Task: estimate the DFT-LDA result for ZrRuFeSn (F-43m) (remark: without LO-TO splitting).
Answer: top optical phonon 228 cm-1

Q: What does DFT (PBEsol) give for YRuIr (No. 74) (remark: without LO-TO splitting)?
A: The top optical phonon is 246 cm-1.

Q: What does r2SCAN meta-GGA give for Cd4Mg3Se2Te5 (No. 160) (keeping the Hg4Mg3Se2Te5 lattice) (remark: without LO-TO splitting)?
A: The top optical phonon is 300 cm-1.

When MgS (Fm-3m) is measured, the highest zone-centre phonon is 240 cm⁻¹ (infrared spectroscopy).
Task: estimate the BEEF-vdW result for MgS (magnesium sulphide) (No. 136) (remark: without LO-TO splitting).
Answer: top optical phonon 353 cm-1

Task: estimate the DFT (PBEsol) result for Hf3S (No. 167) (keeping the Ti3S lattice) (remark: without LO-TO splitting).
Answer: top optical phonon 554 cm-1

Task: estimate the DFT (PBEsol) result for YCo2Sn (No. 139) (keeping the YRh2Sn lattice) (remark: without LO-TO splitting).
Answer: top optical phonon 202 cm-1

When unstrained In0.6Ga0.4As (alloy, F-43m) is measured, the highest zone-centre phonon is 255 cm⁻¹ (far-infrared reflectivity).
Task: estimate the DFT (PBEsol) result for In3Ga2As5 (No. 160) (-1.5% isotropic strain within the (0001) plane) (remark: without LO-TO splitting).
Answer: top optical phonon 259 cm-1

Task: estimate the HSE06 hybrid DFT result for CaSnAs2O8 (No. 12) (remark: without LO-TO splitting).
Answer: top optical phonon 968 cm-1

Q: What does MACE-MPA-0 (machine-learned potential) give for BaZnGe (No. 194) (remark: without LO-TO splitting)?
A: The top optical phonon is 157 cm-1.

Task: estimate the HSE06 hybrid DFT result for RuPdGaAl (No. 216) (remark: without LO-TO splitting).
Answer: top optical phonon 288 cm-1

Q: What does vdW-DF3-opt1 give for O1-nickel dioxide (remark: doubtful: it relaxed to a cell whose proportions differ from the given one's by over 8%; without LO-TO splitting)?
A: The top optical phonon is 651 cm-1.

Q: What does DFT (PBEsol) give for Hg3ZnSe2Te2 (No. 38) (remark: without LO-TO splitting)?
A: The top optical phonon is 171 cm-1.

Experiment gives unstrained CuInS2 (I-42d) a highest zone-centre phonon of 328 cm⁻¹ (infrared spectroscopy).
Task: estimate the DFT (PBEsol) result for chalcopyrite copper indium sulfide (No. 122) (-1.5% isotropic strain within the (001) plane) (remark: without LO-TO splitting).
Answer: top optical phonon 326 cm-1

Q: What does DFT (PBEsol) give for SrPd2SiAs (I4mm) (on the lattice of SrPd2SiP) (remark: without LO-TO splitting)?
A: The top optical phonon is 367 cm-1.

Task: estimate the DFT (PBEsol) result for cubic pyrochlore calcium pyrotantalate (-4.5% axial strain along [111] at fixed cross-section) (remark: without LO-TO splitting).
Answer: top optical phonon 969 cm-1

Q: What does BEEF-vdW give for GaSiO3 (No. 162) (remark: without LO-TO splitting)?
A: The top optical phonon is 780 cm-1.

Task: estimate the DFT (PBEsol) result for Ba2NaIn (No. 225) (remark: without LO-TO splitting).
Answer: top optical phonon 130 cm-1

Task: estimate the r2SCAN+rVV10 result for Ge5SnS5Te (P3m1) (-2.4% biaxial strain in the (0001) plane) (remark: doubtful: it relaxed to a cell whose proportions differ from the given one's by over 8%; without LO-TO splitting).
Answer: top optical phonon 350 cm-1

Task: estimate the DFT-LDA result for half-Heusler HfIrBi (No. 216) (remark: without LO-TO splitting).
Answer: top optical phonon 162 cm-1

Task: estimate the HSE06 hybrid DFT result for MgZrFe4 (No. 216) (remark: without LO-TO splitting).
Answer: top optical phonon 323 cm-1

Task: estimate the r2SCAN meta-GGA result for GaAlPAs (No. 160) (-3% axial strain along [0001] at fixed cross-section) (remark: without LO-TO splitting).
Answer: top optical phonon 457 cm-1

Q: What does PET-MAD-S 1.6 (machine-learned potential) give for CaZn4Se5 (I-4m2) (remark: without LO-TO splitting)?
A: The top optical phonon is 291 cm-1.

Q: What does PET-MAD-S 1.6 (machine-learned potential) give for Mg3Be3Se4Te2 (No. 156) (keeping the Cd3Be3Se4Te2 lattice) (remark: without LO-TO splitting)?
A: The top optical phonon is 516 cm-1.

Q: What does SevenNet-0 (machine-learned potential) give for IrIn2 (No. 225) (remark: without LO-TO splitting)?
A: The top optical phonon is 129 cm-1.

Task: estimate the r2SCAN meta-GGA result for ZnAu2GeS2Se2 (No. 5) (remark: without LO-TO splitting).
Answer: top optical phonon 376 cm-1

Task: estimate the HISS result for Hf2SiGeO8 (I-4m2) (remark: without LO-TO splitting).
Answer: top optical phonon 1018 cm-1

Task: estimate the MACE-MPA-0 (machine-learned potential) result for LaSc3S4 (Pm-3m) (+0.75% biaxial strain in the (001) plane) (remark: without LO-TO splitting).
Answer: top optical phonon 346 cm-1

Task: estimate the r2SCAN meta-GGA result for CsRb2BiF6 (R3) (+1% biaxial strain in the (0001) plane, other dimensions held) (remark: without LO-TO splitting).
Answer: top optical phonon 422 cm-1

Experimentally, unstrained CaO (Fm-3m) has a highest zone-centre phonon of 295 cm⁻¹ (infrared dielectric response).
Q: What does r2SCAN meta-GGA give for rock-salt quicklime (No. 225) (under uniaxial strain of -3% in the [110] direction) (remark: without LO-TO splitting)?
A: The top optical phonon is 320 cm-1.

Q: What does DFT (PBEsol) give for ScAgSeTe (No. 166) (remark: without LO-TO splitting)?
A: The top optical phonon is 223 cm-1.

Q: What does PET-OMAD-S (machine-learned potential) give for Mg4Pt3AuGa2 (No. 5) (+2% isotropic strain within the (001) plane) (remark: without LO-TO splitting)?
A: The top optical phonon is 282 cm-1.

Task: estimate the r2SCAN meta-GGA result for NaO3 (sodium ozonide) (No. 4) (remark: doubtful: the differences between the cells may be largely numerical noise or rounding; without LO-TO splitting).
Answer: top optical phonon 1084 cm-1